Simulation summary

CdCoRhSc (space group Imm2, orthorhombic); r2SCAN; N(E) within ~0.4 eV of EF: 0.741 states/eV per atom; spin polarization near the Fermi level: -44.44 %; maximum site-projected spin moment: 1.496 μB
HfV10Zr (space group C2/m, monoclinic); HSE06; N(E) within ~0.4 eV of EF: 1.202 states/eV per atom
B4HfZr (space group Pmma, orthorhombic), superlattice period 2 + 2; PBEsol; N(E) within ~0.4 eV of EF: 0.096 states/eV per atom; isotropic shear modulus μ (Hill approximation): 250.7 GPa; Hill Young's modulus EH: 567.0 GPa; Poisson's ratio νH in the Hill approximation: 0.131; longitudinal wave velocity of the polycrystalline aggregate: 8.217 km s⁻¹; isotropic aggregate VS: 5.354 km s⁻¹; vs lab value: B4HfZr (alloy, P6/mmm): Young's modulus = 528.2 GPa (98% dense, micro-indentation)
LaSc2RhZn2 (space group I4mm); WC; N(E) within ~0.4 eV of EF: 0.847 states/eV per atom
CuNbNi6 (space group Cmmm, orthorhombic); HSE06; N(E) within ~0.4 eV of EF: 0.540 states/eV per atom; isotropic shear modulus μ (Hill approximation): 74.66 GPa; Hill Young's modulus EH: 199.7 GPa; maximum zone-centre vibrational frequency of the computational cell: 267.9 1/cm; NbNi3–CuNi3 mixing energy (I4/mmm endmembers as reference): 155.7 meV per atom; Poisson's ratio νH in the Hill approximation: 0.338
CdSe (cadmium selenide) (space group Fm-3m, cubic); LDA; N(E) within ~0.4 eV of EF: 0.405 states/eV per atom
GeSn3Ti4Y4 (space group I4mm, tetragonal); HSE03; N(E) within ~0.4 eV of EF: 0.499 states/eV per atom; spin polarization near the Fermi level: -11.66 %; maximum site-projected spin moment: 0.915 μB
N6Ta3TiV2 (space group R32, rhombohedral); HSE06; N(E) within ~0.4 eV of EF: 0.250 states/eV per atom
CuRh2Zr3 (space group P4/mmm, tetragonal); r2SCAN; N(E) within ~0.4 eV of EF: 0.803 states/eV per atom; maximum zone-centre vibrational frequency of the computational cell: 213.1 1/cm
Ta6Mn4CoPd (space group I4/mmm); r2SCAN; N(E) within ~0.4 eV of EF: 0.554 states/eV per atom; spin polarization near the Fermi level: 9.52 %; maximum site-projected spin moment: 1.700 μB
ZrSi2 (zirconium disilicide) (space group P2_1/m, monoclinic); HISS+SOC; N(E) within ~0.4 eV of EF: 0.223 states/eV per atom
CuAl2-type iron distannide; BLYP (remark: not the ground state); N(E) within ~0.4 eV of EF: 0.643 states/eV per atom; spin polarization near the Fermi level: -25.53 %; maximum site-projected spin moment: 1.773 μB; vs lab value: ordered moment = 1.6 μB (tetragonal, for Fe, neutron diffraction)
magnesiocoulsonite (MgO4V2), [001] axis strained uniaxially by +1.6%; LDA (remark: not the ground state); N(E) within ~0.4 eV of EF: 0.719 states/eV per atom; spin polarization near the Fermi level: 56.23 %; maximum site-projected spin moment: 1.343 μB; vs lab value: MgO4V2 (Fd-3m): ordered moment = 0.47 μB (for V, the component along c, at a low temperature, by neutron diffraction, on a single crystal)
FePt4Ru3 (space group I4/mmm, tetragonal); PBEsol (remark: not the ground state; doubtful); N(E) within ~0.4 eV of EF: 1.198 states/eV per atom; maximum site-projected spin moment: 3.055 μB; FePt–RuPt mixing energy (P4/mmm endmembers as reference): 13.03 meV per atom
Ta3VWCr (space group Imm2); r2SCAN; N(E) within ~0.4 eV of EF: 1.052 states/eV per atom; maximum zone-centre vibrational frequency of the computational cell: 260.8 1/cm; Ta4WCr–V4WCr mixing energy (P4/mmm endmembers as reference): 35.88 meV per atom
Hf2InZn (space group P4/mmm, tetragonal); HSE06; N(E) within ~0.4 eV of EF: 0.651 states/eV per atom; maximum zone-centre vibrational frequency of the computational cell: 175.6 1/cm
As4Sb2Y3Zr3 (space group P-1, triclinic); PBEsol; N(E) within ~0.4 eV of EF: 0.431 states/eV per atom; isotropic shear modulus μ (Hill approximation): 51.40 GPa; Hill Young's modulus EH: 130.6 GPa; maximum zone-centre vibrational frequency of the computational cell: 239.2 1/cm; YZrSb2–YZrAs2 mixing energy (R-3m endmembers as reference): 21.65 meV per atom; Poisson's ratio νH in the Hill approximation: 0.271
CuAu-I-type MnPd, -2.25% [110] uniaxial strain, lateral dimensions fixed; TM; N(E) within ~0.4 eV of EF: 0.512 states/eV per atom; maximum site-projected spin moment: 3.854 μB; elastic strain energy: 7.205 meV per atom; σ (uniaxial, tension positive): -6.341 GPa; vs lab value: unstrained MnPd (CuAuI type, P4/mmm): ordered moment = 4.4 μB (for Mn, 298 K, neutron diffraction)
CCr2GeLaSi (space group P4mm, tetragonal); LDA; N(E) within ~0.4 eV of EF: 0.666 states/eV per atom; spin polarization near the Fermi level: 6.18 %; maximum site-projected spin moment: 1.525 μB
BaCaMo4O8 (space group Amm2, orthorhombic), [001] axis strained uniaxially by +1.2%; HISS+SOC; N(E) within ~0.4 eV of EF: 0.203 states/eV per atom
C2FeN2SSe (space group Cm, monoclinic); PBEsol+SOC (remark: not the ground state); N(E) within ~0.4 eV of EF: 0.471 states/eV per atom; maximum site-projected spin moment: 3.383 μB; highest atom-resolved orbital moment mL in absolute value: 0.080 μB
ScAl3 (space group R-3m); PBEsol; N(E) within ~0.4 eV of EF: 0.357 states/eV per atom
Ca3CuFe2O6 (space group C2/m, monoclinic); LDA; N(E) within ~0.4 eV of EF: 0.486 states/eV per atom; spin polarization near the Fermi level: -63.52 %; maximum site-projected spin moment: 2.608 μB
IrPb2 (space group Fm-3m, cubic); revTPSS; N(E) within ~0.4 eV of EF: 0.446 states/eV per atom